Computed values

crystal & space group & system & method & remark & valence band maximum below the vacuum level [eV] & observed \\
\hline
ZrSn$_{2}$S$_{6}$ & - & neutral V$_\text{S}$ center (next to 2 Sn and 1 Zr) in a sheet, periodic cell with 27 atoms & GGA-PBE & doubtful & 6.04 & - \\
ordered YSc$_{1.5}$Al$_{0.5}$N$_{3}$ (010) surface & C2/m, no. 12 & 14.6 Å thin film & B3LYP & - & 3.45 & - \\
TiSiO4 & Cmmm & (100) surface, 6.3 Å film & GGA-PBE & - & 7.76 & - \\
ZrSiC$_{2}$ (11$\bar{2}$0) surface & R3m, no. 160 & 9.9 Å thin film & LAK & - & 3.77 & - \\
BaFe$_{2}$P$_{2}$O$_{8}$ (100) surface & P$\bar{1}$, no. 2 & 8.1 Å thin film & vdW-DF-C09 & - & 4.56 & - \\
InAl2As3 & I-4m2 & (100) surface, 8.2 Å film & SCAN & - & 5.37 & - \\
InAlZnO$_{4}$ (11$\bar{2}$0) surface & R3m, no. 160 & 8.2 Å thin film & HSEsol & - & 7.10 & - \\
ordered ZnS$_{0.5}$Se$_{0.5}$ (11$\bar{2}$0) surface & R3m, no. 160 & 7.9 Å thin film & GGA-PBE & - & 5.90 & - \\
SnGe2SeTe2 & P3m1 & (11-20) surface, 8.4 Å film & HSE06@PBE & - & 5.05 & - \\
ordered Mg$_{0.25}$Zn$_{0.75}$O (11$\bar{2}$0) surface & P3m1, no. 156 & 4.9 Å thin film & GGA-PBEsol & - & 5.85 & - \\
B1 lead sulphide (110) surface & - & 12.5 Å thin film & GGA-PBEsol & - & 4.57 & PbS (Fm-3m): ionisation energy 5 eV (photoemission threshold) \\
SiC (carborundum) & P6$_{3}$/mmc, no. 194 & (10$\bar{1}$0) facet, 4.9 Å thin film & GGA-PBEsol & - & 5.85 & SiC (cubic, F-43m): ionisation energy 7 eV (photoemission threshold) \\
ordered Cd$_{0.5}$Zn$_{0.5}$O (010) surface & Cm, no. 8 & 6.8 Å thin film & r²SCAN & - & 5.99 & - \\
CdSnO$_{3}$ (cadmium metastannate) & - & slab model of the (0001) surface, approximately 15 Å thick, indexed in the unit cell of the ordered structure & LDA & - & 6.65 & - \\
orthorhombic germanium(II) selenide & - & 2D slab, number of layers: 2 & LDA & - & 4.78 & GeSe (orthorhombic layered, Pnma): ionisation energy 5.48 eV (XPS) \\
PbCdSSe (11$\bar{2}$0) surface & R3m, no. 160 & 8.3 Å thin film & r²SCAN+rVV10 & - & 5.46 & - \\
LaBiOSe2 & P4/nmm & (101) surface, 7.9 Å film & HSE06@PBE & - & 4.81 & - \\
Pb$_{2}$SnSe$_{2}$Te (110) surface & I4/mmm, no. 139 & 12.2 Å thin film & HSE & doubtful: the step to a band edge, which was taken from another method's bands, may not hold here & 3.96 & - \\
CdZnS2 & - & (11-20) film, about 8 Å thick (on the ordered crystal's own axes) & SCAN & - & 6.41 & - \\
ordered K$_{0.8}$Na$_{0.2}$Cl (001) surface & I4/m, no. 87 & 12.3 Å thin film & GGA-PBEsol & - & 6.27 & - \\
SnS2 & Fd-3m & (001) surface, 10.4 Å film & GGA-PBEsol & - & 5.98 & SnS2 (2H polytype, hexagonal layered, P-3m1): ionisation energy 6.44 eV (single crystal, (001) face, 300 K, XPS valence band and secondary electron cut-off) \\
CaI$_{2}$ (calcium diiodide) & Pnnm, no. 58 & (001) facet, 13.7 Å thin film & MS2 & - & 6.35 & - \\
CdHgZnS3 & Imm2 & (010) surface, 5.9 Å film & PBE0@PBE & - & 6.64 & - \\
3R-tungsten(IV) sulfide & - & 2D slab, number of layers: 2 & HSE & doubtful & 5.63 & WS2 (R3m): ionisation energy 5.74 eV (film, 1 layer) \\
B1 lithium hydride (110) surface & - & 11.4 Å thin film & HSE & - & 5.01 & - \\
WSSe & P$\bar{3}$m1, no. 164 & 2D slab, number of layers: 2 & GGA-PBE & - & 4.47 & - \\
HfThSi2O8 & I-4m2 & (100) surface, 3.4 Å film & r²SCAN & - & 7.25 & - \\
1T-stannic selenide & P$\bar{3}$m1, no. 164 & 2D slab, number of layers: 4 & PBE+D3 & doubtful: the cell may not be fully relaxed & 5.92 & - \\
t-zirconium oxide (100) surface & - & 9.0 Å thin film & r²SCAN+rVV10 & - & 5.38 & - \\
CaAl2Si2-type BaCd$_{2}$As$_{2}$ (10$\bar{1}$1) surface & - & 13.9 Å thin film & r²SCAN & - & 4.52 & - \\
In2NP & P3m1 & (11-20) surface, 5.8 Å film & HSE & - & 5.69 & - \\
YNbO$_{4}$ (yttrium orthoniobate) & P2$_{1}$, no. 4 & (100) facet, 15.3 Å thin film & GGA-PBE & - & 6.86 & - \\